Simulation summary

V5CN4 (space group R-3m, rhombohedral) | r2SCAN | crystal density 6.146 g/cm^3 | average nearest-neighbor distance 2.043 Å | cell length a 2.908 Å | c lattice constant 35.72 Å | average of the 6 shortest interatomic distances from the V site 2.059 Å
CoPtMo (space group Cmmm, orthorhombic) | r2SCAN | crystal density 14.25 g/cm^3 | average nearest-neighbor distance 2.596 Å | cell length a 3.791 Å | lattice parameter b 11.35 Å | c lattice constant 3.792 Å | average of the 12 shortest interatomic distances from the Co site 2.661 Å
Al4NiRhRu2 (space group P4mm, tetragonal) | r2SCAN | crystal density 7.585 g/cm^3 | average nearest-neighbor distance 2.535 Å | cell length a 2.976 Å | c lattice constant 11.66 Å | average of the 14 shortest interatomic distances from the Rh site 2.745 Å
CuAu2Sn4 (space group C2/m) | r2SCAN | crystal density 9.818 g/cm^3 | average nearest-neighbor distance 2.700 Å | cell length a 12.78 Å | lattice parameter b 4.191 Å | c lattice constant 7.066 Å | β angle of the conventional unit cell 123.5 °
Hf4Si2CO (space group P-3m1, trigonal) | r2SCAN | crystal density 11.04 g/cm^3 | average nearest-neighbor distance 2.399 Å | cell length a 3.182 Å | c lattice constant 13.69 Å | average of the 6 shortest interatomic distances from the O site 2.318 Å
ReWTe4 (space group Cmm2, orthorhombic) | r2SCAN+rVV10 | crystal density 9.042 g/cm^3 | average nearest-neighbor distance 2.693 Å | cell length a 3.413 Å | lattice parameter b 15.13 Å | c lattice constant 6.260 Å | average of the 6 shortest interatomic distances from the Re site 2.713 Å
Bi2MgEu (space group I4/mmm, tetragonal) | PBEsol | crystal density 8.575 g/cm^3 | average nearest-neighbor distance 3.151 Å | cell length a 4.566 Å | c lattice constant 22.08 Å | average of the 12 shortest interatomic distances from the Eu site 3.526 Å
ordered LiAl0.5Ga0.5SeTe (space group P1, triclinic) | PBEsol | crystal density 4.164 g/cm^3 | average nearest-neighbor distance 2.469 Å | cell length a 7.179 Å | lattice parameter b 7.263 Å | c lattice constant 8.502 Å | average of the 4 shortest interatomic distances from the Al site 2.542 Å
Cu4NiAl5 (space group P4/mmm) | r2SCAN | crystal density 5.885 g/cm^3 | average nearest-neighbor distance 2.528 Å | cell length a 2.945 Å | c lattice constant 14.57 Å | average of the 8 shortest interatomic distances from the Cu site 2.554 Å
Ni3LuSi2 (space group P6/mmm, hexagonal) | r2SCAN | crystal density 8.442 g/cm^3 | average nearest-neighbor distance 2.419 Å | cell length a 5.079 Å | c lattice constant 3.586 Å | average of the 18 shortest interatomic distances from the Lu site 3.050 Å
LiHg2TlTe4 (space group P1) | PBEsol | crystal density 6.873 g/cm^3 | average nearest-neighbor distance 2.757 Å | cell length a 7.892 Å | lattice parameter b 7.939 Å | c lattice constant 9.169 Å
Ru3NbTa (space group I4mm, tetragonal) | r2SCAN | crystal density 12.24 g/cm^3 | average nearest-neighbor distance 2.626 Å
In2Cr5Ti (space group P-4m2, tetragonal) | r2SCAN (remark: doubtful) | crystal density 7.801 g/cm^3 | average nearest-neighbor distance 2.316 Å
Ag2Pd5Se (space group I4mm, tetragonal) | PBEsol | crystal density 10.95 g/cm^3 | cell length a 6.720 Å | average of the 9 shortest interatomic distances from the Se site 2.710 Å
Ni4HfMg (space group F-43m, cubic) | r2SCAN | crystal density 9.339 g/cm^3 | average nearest-neighbor distance 2.525 Å | cell length a 6.777 Å | average of the 16 shortest interatomic distances from the Hf site 2.842 Å
chlorine (space group Cmce, orthorhombic) | r2SCAN+D3(BJ) | crystal density 2.264 g/cm^3 | c lattice constant 8.160 Å; vs measured: density = 2.09 g/cm³ (solid, solidified gas), a = 6.24, b = 4.48, c = 8.26 Å (113 K, diffraction, on the paper's own axes)
W3SiC (space group Cmcm, orthorhombic) | PBEsol | crystal density 15.10 g/cm^3 | average nearest-neighbor distance 2.182 Å | cell length a 3.032 Å | lattice parameter b 10.76 Å | c lattice constant 7.973 Å | average of the 2 shortest interatomic distances from the W site 2.095 Å
RhRuZrMg (space group P4/nmm, tetragonal) | r2SCAN | crystal density 8.207 g/cm^3 | average nearest-neighbor distance 2.748 Å
Pb2ScLiO6 (space group R3, rhombohedral) | r2SCAN | crystal density 7.406 g/cm^3 | average nearest-neighbor distance 2.090 Å | cell length a 5.469 Å | average of the 6 shortest interatomic distances from the Sc site 2.128 Å
In4SeS4 (space group C2/m, monoclinic) | r2SCAN | crystal density 5.231 g/cm^3 | average nearest-neighbor distance 2.661 Å | cell length a 13.11 Å | lattice parameter b 3.859 Å | c lattice constant 9.584 Å | β angle of the conventional unit cell 119.2 °
ScSnBr5 (space group Immm) | r2SCAN | crystal density 3.711 g/cm^3 | average nearest-neighbor distance 2.668 Å | cell length a 5.203 Å | lattice parameter b 8.811 Å | c lattice constant 10.99 Å | average first-shell bond length around the Br site 2.636 Å
Ga2Zr6SO (space group Fm-3m) | r2SCAN | crystal density 6.317 g/cm^3 | average nearest-neighbor distance 2.429 Å | cell length a 9.176 Å | average of the 12 shortest interatomic distances from the Ga site 3.246 Å
Co4Ag (space group I4/m, tetragonal) | PBEsol | crystal density 9.814 g/cm^3 | average nearest-neighbor distance 2.419 Å | cell length a 5.673 Å | c lattice constant 3.614 Å | average of the 12 shortest interatomic distances from the Ag site 2.570 Å
PdFe5Cu2 (space group Imm2, orthorhombic) | PBEsol | crystal density 9.010 g/cm^3 | average nearest-neighbor distance 2.517 Å | cell length a 2.517 Å | lattice parameter b 16.99 Å | c lattice constant 4.420 Å | average of the 12 shortest interatomic distances from the Cu site 2.540 Å
ordered In0.5Al0.5P0.5Sb0.5 (space group P3m1, trigonal) | r2SCAN | crystal density 4.448 g/cm^3 | average nearest-neighbor distance 2.496 Å | cell length a 4.261 Å | c lattice constant 6.992 Å | average of the 4 shortest interatomic distances from the Al site 2.574 Å
C14H4Br6N4 (space group P-1) | r2SCAN+D3(BJ) | crystal density 2.779 g/cm^3 | average nearest-neighbor distance 1.412 Å | cell length a 6.161 Å | lattice parameter b 8.679 Å | c lattice constant 9.138 Å | average first-shell bond length around the Br site 1.947 Å
W5Nb (space group C2/m, monoclinic) | r2SCAN | crystal density 17.30 g/cm^3 | average nearest-neighbor distance 2.743 Å | cell length a 10.09 Å | lattice parameter b 3.185 Å | c lattice constant 6.374 Å | β angle of the conventional unit cell 108.4 °
Al3Sc9SO2 (space group P-3m1, trigonal) | r2SCAN | crystal density 3.341 g/cm^3 | average nearest-neighbor distance 2.396 Å | cell length a 6.363 Å | c lattice constant 7.791 Å | average of the 2 shortest interatomic distances from the Sc site 2.251 Å
AlW2HfC2 (space group P63/mmc, hexagonal) | r2SCAN | crystal density 12.83 g/cm^3 | average nearest-neighbor distance 2.266 Å | cell length a 3.062 Å | c lattice constant 19.03 Å | average of the 6 shortest interatomic distances from the Hf site 2.258 Å
InNiY (space group Pnma, orthorhombic) | r2SCAN | crystal density 7.204 g/cm^3 | average nearest-neighbor distance 2.722 Å | cell length a 6.893 Å | lattice parameter b 4.394 Å | c lattice constant 7.988 Å | minimum distance from Ni to any other atom 2.656 Å
Ga4N2PAs (space group P3m1, trigonal), P3m1 order with 20% unlike pairs | r2SCAN | crystal density 5.313 g/cm^3 | average nearest-neighbor distance 2.100 Å | cell length a 3.560 Å | c lattice constant 23.50 Å
MoTa2Se3Te3 (space group P3m1) | r2SCAN+rVV10 | crystal density 8.167 g/cm^3 | average nearest-neighbor distance 2.666 Å | cell length a 3.539 Å | c lattice constant 20.20 Å | average of the 6 shortest interatomic distances from the Ta site 2.646 Å